Calculated properties

W4Se7S (space group Cm), -3% biaxial strain in the (001) plane | PBE+D3(BJ) | longest center-to-vertex distance in the S coordination polyhedron: 2.413 Å | ε_⊥ (normal to the (001) plane): 0.937 %
PtBi (space group Pm-3m, cubic) | DFT (PBEsol) | ρ: 16.09 g/cm^3 | ⟨d_NN⟩: 3.003 Å | unit-cell parameter a: 3.468 Å | minimum pair distance r_min around Pt sites: 3.003 Å
In2GaP3 (space group P3m1, trigonal) | PET-MAD-S 1.6 (machine-learned potential) | C44: 31.85 GPa | ν_H: 0.278 | calculated Vickers hardness (empirical relation): 5.366 GPa | longitudinal sound velocity v_l (polycrystalline): 5.042 km s⁻¹ | polycrystalline shear wave velocity: 2.796 km s⁻¹ | Θ_D (elastic): 322.0 K
ZrSi5N8 (space group Pm, monoclinic) | DFT (PBE) | formation energy: -1.03 eV per atom
arsenolite (As2O3) (space group Fd-3m) | DFT-LDA | mean atomic volume: 14.8 A^3/atom; vs observed: volume = 16.97 Å³/atom (295 K, diffraction)
Ga2AlAs2P (space group I-4m2, tetragonal) | PET-MAD-S 1.6 (machine-learned potential) | B_0: 69 GPa
Ga2AlN3 (space group P3m1), P3m1 order with 17% unlike pairs | PET-OMat-S (machine-learned potential) | mean atomic volume: 11.4 A^3/atom
ordered AlTa0.5Nb0.5O4 (space group Cm, monoclinic) | DFT (PBE) | formation energy: -2.91 eV per atom
ordered W0.25Mo0.75S0.25Te1.75 (space group P3m1, trigonal) | r²SCAN+rVV10 (remark: doubtful: it includes the strain energy of another functional's geometry) | formation energy: -0.31 eV per atom
ReSnS4, 2D sheet | DFT (PBEsol) | work function φ: 5.59 eV
cubic InP (space group F-43m, cubic), [110] axis strained uniaxially by -2.25% | DFT (PBEsol) | lowest zone-center optical phonon frequency (negative if imaginary): 296.4 1/cm
MgSnO2I2 (space group Pmm2, orthorhombic) | SevenNet-0 (machine-learned potential) (remark: doubtful: it includes the strain energy of another functional's geometry) | formation energy: -1.41 eV per atom
FeMn2 (space group P-3m1, trigonal) | PET-OMat-S (machine-learned potential) | B_0: 137 GPa
W2MoSi6 (space group C2/m, monoclinic), biaxially strained by -0.75% in the (001) plane | DFT (PBEsol) | longest center-to-vertex distance in the Mo coordination polyhedron: 2.604 Å | ε_⊥ (normal to the (001) plane): 0.370 %
In3O4 (space group Fd-3m, cubic) | r2SCAN meta-GGA | DOS near E_F (about ±0.4 eV): 0.175 states/eV per atom
ordered MgSn0.5Si0.5Sb2 (space group I-4, tetragonal) | DFT (PBEsol) | formation energy: -0.06 eV per atom
ordered Hf0.5Zr0.5GeO4 (space group I-4, tetragonal), uniaxial [110] strain of +1%, laterally clamped | HSE06@PBE | calculated smallest valence-to-conduction band gap at the same k-point: 5.918 eV
VCl2 (space group C2/m, monoclinic), biaxially strained by +1.5% in the (001) plane | optB88-vdW | calculated E_g: 1.36 eV
BaRu2 (space group P6/mmm, hexagonal) | r2SCAN meta-GGA | mean atomic volume: 25.8 A^3/atom
Pd2Si (space group Fm-3m) | DFT-LDA | DOS near E_F (about ±0.2 eV): 0.578 states/eV per atom | average Fermi velocity: 5.491 10⁵ m/s
NbMoRu2 (space group P4/mmm), +0.75% biaxial strain in the (100) plane | MS2 | DOS near E_F (about ±0.2 eV): 1.079 states/eV per atom | energy relative to the unstrained structure: 2.581 meV/atom | average in-plane normal stress (+ tensile, − compressive): 3.646 GPa
Ni2GaAs (space group Pmc2_1, orthorhombic) | RPBE | DOS near E_F (about ±0.2 eV): 0.347 states/eV per atom
ordered Ga0.5Al0.5As0.5Sb0.5 (space group P3m1, trigonal) | PET-MAD-S 1.6 (machine-learned potential) (remark: without LO-TO splitting) | top zone-centre optical mode: 355 1/cm
Cs2NaCoF6 (space group Fm-3m, cubic), [111] axis strained uniaxially by -1% | DFT (PBEsol) | calculated E_g: 0.00 eV
ordered Hf0.25Zr0.75Se2 (space group Cmmm, orthorhombic) | DFT (PBEsol) | formation energy: -1.03 eV per atom
Ru2SnSeS2 (space group Pc, monoclinic), +2% (010) biaxial strain, out-of-plane dimension fixed | DFT (PBE) | ⟨d_NN⟩: 2.401 Å | d_min(Ru–first shell): 2.274 Å | longest center-to-vertex distance in the Ru coordination polyhedron: 2.834 Å
CuInO2 (space group P4mm, tetragonal) | PBEsol+U | DOS near E_F (about ±0.2 eV): 0.224 states/eV per atom | average Fermi velocity: 6.496 10⁵ m/s
In2SeS (space group P-6m2) | r2SCAN meta-GGA (remark: doubtful: it includes the strain energy of another functional's geometry) | formation energy: -0.69 eV per atom
In3Ga2AlN6 (space group Cm, monoclinic), at p = 12 GPa | HSE06@PBE | calculated E_g: 1.89 eV
TaNb3Co8 (space group R3m), -3% biaxial strain in the (0001) plane | DFT (PBEsol) | DOS near E_F (about ±0.4 eV): 1.423 states/eV per atom | energy relative to the unstrained structure: 37.85 meV/atom | average in-plane normal stress (+ tensile, − compressive): -17.36 GPa
ordered HgS0.4Se0.6 (space group I-4m2, tetragonal) | DFT (PBE) (remark: doubtful) | C44: 20.73 GPa | ν_H: 0.361 | longitudinal sound velocity v_l (polycrystalline): 2.937 km s⁻¹ | polycrystalline shear wave velocity: 1.370 km s⁻¹ | Θ_D (elastic): 149.0 K
Sr3Hf2ZrO9 (space group P4/mmm), -3% biaxial strain in the (001) plane | DFT (PBEsol) | electron effective mass m*: 0.46 m₀